## HfZrVTe6 in Cm
HSE06 results
average DOS within approximately ±0.2 eV of the Fermi level: 0.193 states/eV per atom
spin polarization ratio near the Fermi energy: 9.07 %
highest spin moment of any atom: 2.006 μB

## Cr3Si-type Mo3Al, +2% uniaxial strain along [111]
LDA results
volume per atom: 14.9 Å³/atom

## bismuth orthoniobate in Cmc21, orthorhombic, -2% uniaxial strain along [100]
r2SCAN results
volume per atom: 13.9 Å³/atom
measured: unstrained BiNbO4 (P-1): volume 13.55 Å³/atom (diffraction)

## C10H16N2O2 in P-1, triclinic, at 1 GPa
BEEF-vdW results
remark: doubtful
conduction-band effective mass: 3.65 m₀